A Sn atom occupying a Sb lattice site in CuPt-ordered Ga2AsSb (1 in 7) was studied in DFT (PBEsol), where its lattice constant a equals 4.158 Å, its lattice constant c equals 20.65 Å, its mean distance from the doped site to its 4 nearest neighbours equals 2.578 Å and its change in volume per atom equals -0.089 %. A 2D form of BiSbSeTe2 (space group C2/m, No. 12) (3 layers) was studied in HSE06@PBE, where its calculated smallest direct gap equals 0.526 eV. Within PBE0@PBE, the (010) surface of MgZnO2 (space group Cm) (4.9 Å film) is found to have an ionization potential of 7.47 eV. Within DFT (PBEsol), the (11-20) face of GaBSb2 (space group R3m, No. 160) (6.0 Å film) is found to have a work function of 4.07 eV. Mg6Sb3As (space group R-3m, No. 166) was studied in DFT (PBEsol) (remark: doubtful: the cell and its end members may not have kept one structure), where its energy of mixing from Mg3As2 and Mg3Sb2 in the Pn-3m structure equals 3.697 meV/atom. The (11-20) face of hexagonal Ni3N (9.2 Å film) was studied in DFT (PBE), where its density of states within about 0.2 eV of the Fermi level equals 0.750 states/eV per atom. The (11-20) face of Al2NP (space group P3m1, No. 156) (3.4 Å film) was studied in hybrid DFT (HSE06), where its electron affinity equals 2.78 eV. A neutral N self-interstitial in Ge2SiN4 (space group Cc, No. 9) (28-atom cell, from the pure elements) was studied in PET-OMat-S (machine-learned potential), where its formation energy equals 3.69 eV. BaSnHf2O6 (space group Amm2, No. 38) was studied in MACE-MPA-0 (machine-learned potential), where its volume equals 14.8 Å³ per atom. The (11-20) surface of wurtzite AgBr (space group P63mc) (4.4 Å film) was studied in DFT (r2SCAN), where its ionization potential equals 6.05 eV. Experiment gives AgBr (Fm-3m) an ionisation energy of 6 eV (photoemission threshold). Within DFT (r2SCAN), Sr2SeS (space group P4/mmm) is found to have a lattice constant a of 4.360 Å, a lattice constant c of 6.166 Å, a density of 4.055 g/cm³, a mean distance to the nearest neighbour of 3.083 Å and a shortest distance between two atoms of 3.083 Å. Within DFT (PBEsol), Zr substituting for Ta in Li2TaNbO6 (space group R3) (1 in 4) is found to have a net spin moment of the cell of 0.999 μB and a largest spin moment on one atom of 0.082 μB. HfZr2N3 (space group P-3m1, No. 164) was studied in DFT (PBE), where its density of states within about 0.4 eV of the Fermi level equals 0.309 states/eV per atom. Within DFT (PBE), Sn2GeSi3N8 (space group C2, No. 5) is found to have a lattice constant a of 9.722 Å, a lattice constant b of 6.924 Å and a lattice constant c of 6.826 Å. Mn3CoPt2Ni2 (space group C2/m) was studied in DFT (PBEsol), where its volume equals 12.5 Å³ per atom. Within DFT (PBE), a C atom occupying a N lattice site in BaSrNBr (space group R3m, No. 160) (1 in 7) is found to have a net spin moment of the cell of 0.999 μB and a largest spin moment on one atom of 0.311 μB. Within rigid-ion Morse (force field), the (100) face of TiSnO4 (space group I-4m2, No. 119) (7.6 Å film) is found to have a surface energy of 1.67 J/m². The (110) surface of LiAgCl2 (space group P4/mmm) (5.3 Å film) was studied in RPBE, where its ionization potential equals 5.27 eV. Na5Cl3Br2 (space group C2/m, No. 12) was studied in MACE-MPA-0+D3(BJ) (machine-learned potential), where its volume equals 23.4 Å³ per atom. Zr2AlSb (space group Pmn2_1, No. 31) was studied in DFT (PBE), where its volume equals 21.5 Å³ per atom. Within PET-OMat-S (machine-learned potential), YInSc3AlN6 (space group Cm, No. 8) is found to have a formation energy of -1.36 eV per atom. Within DFT (PBEsol), the (100) face of NbW2CN2 (space group C2, No. 5) (6.1 Å film) is found to have a surface energy of 3.49 J/m². Within r²SCAN+D3(BJ), a 2D form of GeSSe (space group P3m1, No. 156) (2 layers) (remark: doubtful) is found to have an electron affinity of 5.52 eV. A Ba atom occupying a Rb lattice site in vacancy-ordered double perovskite Rb2PdCl6 (space group Fm-3m, No. 225) (1 in 8) was studied in DFT (PBEsol) (remark: doubtful), where its net spin moment of the cell equals 0.203 μB and its largest spin moment on one atom equals 0.023 μB. A 2D form of SnGeSe4 (space group C2/m, No. 12) (1 layer) was studied in PBE+D3(BJ), where its formation energy equals -0.15 eV per atom. The (110) face of Co2ZnSn (space group P4/mmm, No. 123) (4.3 Å film) was studied in DFT (PBEsol), where its work function equals 4.51 eV. NaLiTaNbO6 (space group R3, No. 146) was studied in hybrid DFT (HSE06) (remark: doubtful: it includes the strain energy of another functional's geometry), where its energy of mixing from Li2TaNbO6 and Na2TaNbO6 in the R3 structure equals 17.90 meV/atom. Bi2O2Se (space group I4/mmm) was studied in MACE-MPA-0+D3(BJ) (machine-learned potential), where its formation energy equals -1.20 eV per atom. Experiment gives Bi2O2Se (I4/mmm) a formation enthalpy of -437.7 kJ/mol, or -0.9072 eV/atom (298 K, temperature dependence of measured decomposition pressure). wurtzite SiC was studied in PBEsol0, where its calculated widest gap near the Fermi level equals 3.803 eV and its calculated gap between filled and empty levels equals 3.803 eV. Measurements on it find a band gap of 3.33 eV (2H, indirect, exciton gap). Within RPBE, the (110) surface of RuCoSi2 (space group P4/mmm) (8.1 Å film) (remark: doubtful: it includes the strain energy of another functional's geometry) is found to have a surface energy of 0.98 J/m². Within DFT (PBE), GaAl6 (space group R-3m, No. 166) is found to have a density of states within about 0.4 eV of the Fermi level of 0.360 states/eV per atom. The (110) surface of V2WTi (space group Fm-3m) (6.5 Å film) was studied in DFT (PBEsol), where its mean distance to the nearest neighbour equals 2.569 Å, its distance between the film's outermost nuclei equals 4.466 Å and its shortest distance between two atoms equals 2.533 Å.